DFT results

Ti3Ni2 (P-3m1, #164) by GGA-PBEsol (remark: without LO-TO splitting) → highest phonon wavenumber at q = 0 (without LO–TO splitting) 261 1/cm
IrO2 (P4_2/mnm, #136), at 3 GPa by PET-OMAD-S (machine-learned potential) (remark: without LO-TO splitting) → highest phonon wavenumber at q = 0 (without LO–TO splitting) 791 1/cm [experiment: IrO2 (rutile, P42/mnm) at ambient pressure: highest zone-centre phonon 752 cm⁻¹ (A1g, highest of Raman-active modes only, Raman scattering)]
pyrite-type MgTe2 (Pa-3, #205) by PET-OMAD-S (machine-learned potential) (remark: without LO-TO splitting) → highest phonon wavenumber at q = 0 (without LO–TO splitting) 227 1/cm
VGeSi (P4/nmm, #129) by GGA-PBEsol (remark: without LO-TO splitting) → highest phonon wavenumber at q = 0 (without LO–TO splitting) 376 1/cm
Ga2AlP2Sb (P3m1, #156) by GGA-PBEsol (remark: without LO-TO splitting) → highest phonon wavenumber at q = 0 (without LO–TO splitting) 418 1/cm
rock-salt PbTe (Fm-3m, #225), +1.5% biaxial strain in the (001) plane by GGA-PBEsol (remark: without LO-TO splitting) → highest phonon wavenumber at q = 0 (without LO–TO splitting) 46 1/cm [experiment: unstrained PbTe (Fm-3m): highest zone-centre phonon 31.7 cm⁻¹ (a transverse optical mode, at 300 K)]
HfZr2CN2 (P3m1, #156) by GGA-PBEsol (remark: without LO-TO splitting) → highest phonon wavenumber at q = 0 (without LO–TO splitting) 608 1/cm
KSnSb (P6_3mc, #186) by PET-OMAD-S (machine-learned potential) (remark: without LO-TO splitting) → highest phonon wavenumber at q = 0 (without LO–TO splitting) 169 1/cm
cristobalite-type BPO4 (I-4, #82) by GGA-PBEsol (remark: without LO-TO splitting) → highest phonon wavenumber at q = 0 (without LO–TO splitting) 1093 1/cm
gamma''-NbNi3 by GGA-PBEsol (remark: without LO-TO splitting) → highest phonon wavenumber at q = 0 (without LO–TO splitting) 245 1/cm
YScIn2N4 (I-4m2) by GGA-PBEsol (remark: without LO-TO splitting) → highest phonon wavenumber at q = 0 (without LO–TO splitting) 522 1/cm
ZnO, at 4 GPa by PET-OMAD-S (machine-learned potential) (remark: without LO-TO splitting) → highest phonon wavenumber at q = 0 (without LO–TO splitting) 546 1/cm [experiment: ZnO (P63mc): highest zone-centre phonon 552 cm⁻¹ (the silent B1 mode, at 10 K, by inelastic neutron scattering, on a single crystal)]
zinc-blende BP, at 5 GPa by GGA-PBEsol (remark: without LO-TO splitting) → highest phonon wavenumber at q = 0 (without LO–TO splitting) 833 1/cm [experiment: BP (zinc blende, F-43m) at ambient pressure: highest zone-centre phonon 794 cm⁻¹ (300 K, Raman scattering)]
zinc-blende InSb (F-43m) by PET-OMAD-S (machine-learned potential) (remark: without LO-TO splitting) → highest phonon wavenumber at q = 0 (without LO–TO splitting) 175 1/cm [experiment: highest zone-centre phonon 184.8 cm⁻¹]
ScCu2Si2 (I4/mmm, #139) by GGA-PBEsol (remark: without LO-TO splitting) → highest phonon wavenumber at q = 0 (without LO–TO splitting) 521 1/cm
HfTaC2 (P4/mmm, #123) by LDA (remark: without LO-TO splitting) → highest phonon wavenumber at q = 0 (without LO–TO splitting) 657 1/cm
In2AlN3 (I-4m2), +2.4% uniaxial strain along [001] by GGA-PBEsol (remark: without LO-TO splitting) → highest phonon wavenumber at q = 0 (without LO–TO splitting) 650 1/cm
TiN, -2.4% uniaxial strain along [110] by GFN1-xTB (tight binding) (remark: without LO-TO splitting) → highest phonon wavenumber at q = 0 (without LO–TO splitting) 307 1/cm
A15 Ta3Au by GGA-PBEsol (remark: without LO-TO splitting) → highest phonon wavenumber at q = 0 (without LO–TO splitting) 209 1/cm
KLuS2 (R-3m, #166) by PET-OMAD-S (machine-learned potential) (remark: without LO-TO splitting) → highest phonon wavenumber at q = 0 (without LO–TO splitting) 245 1/cm [experiment: highest zone-centre phonon 287 cm⁻¹ (single crystal, 300 K, Raman)]
L12 Ni3Ge (Pm-3m, #221) by GGA-PBEsol (remark: without LO-TO splitting) → highest phonon wavenumber at q = 0 (without LO–TO splitting) 299 1/cm
LiAsO3 (R-3c, #167) by SevenNet-l3i5+D3(BJ) (machine-learned potential) (remark: without LO-TO splitting) → highest phonon wavenumber at q = 0 (without LO–TO splitting) 862 1/cm
B2 LiMg by PET-OMAD-S (machine-learned potential) (remark: without LO-TO splitting) → highest phonon wavenumber at q = 0 (without LO–TO splitting) 322 1/cm
NiAs-type ScTe, +2.4% uniaxial strain along [0001] by MACE-MPA-0 (machine-learned potential) (remark: without LO-TO splitting) → highest phonon wavenumber at q = 0 (without LO–TO splitting) 176 1/cm
W2GeSi (P-6m2, #187) by r²SCAN (remark: without LO-TO splitting) → highest phonon wavenumber at q = 0 (without LO–TO splitting) 431 1/cm
TiLi2Al (Fm-3m, #225) by r²SCAN (remark: without LO-TO splitting) → highest phonon wavenumber at q = 0 (without LO–TO splitting) 478 1/cm
matlockite-type BaFI by GGA-PBEsol (remark: without LO-TO splitting) → highest phonon wavenumber at q = 0 (without LO–TO splitting) 244 1/cm
VPdSi (P4/nmm) by MACE-MPA-0 (machine-learned potential) (remark: without LO-TO splitting) → highest phonon wavenumber at q = 0 (without LO–TO splitting) 403 1/cm
WC-type TaC (P-6m2) by PET-OMAD-S (machine-learned potential) (remark: without LO-TO splitting) → highest phonon wavenumber at q = 0 (without LO–TO splitting) 480 1/cm
TaNbMo2 (P2/m) by MACE-MPA-0 (machine-learned potential) (remark: without LO-TO splitting) → highest phonon wavenumber at q = 0 (without LO–TO splitting) 220 1/cm
B2 AuZn (Pm-3m, #221) by PET-OMAD-S (machine-learned potential) (remark: without LO-TO splitting) → highest phonon wavenumber at q = 0 (without LO–TO splitting) 143 1/cm
CaCuSe2 (P4/mmm, #123) by SevenNet-l3i5 (machine-learned potential) (remark: without LO-TO splitting) → highest phonon wavenumber at q = 0 (without LO–TO splitting) 199 1/cm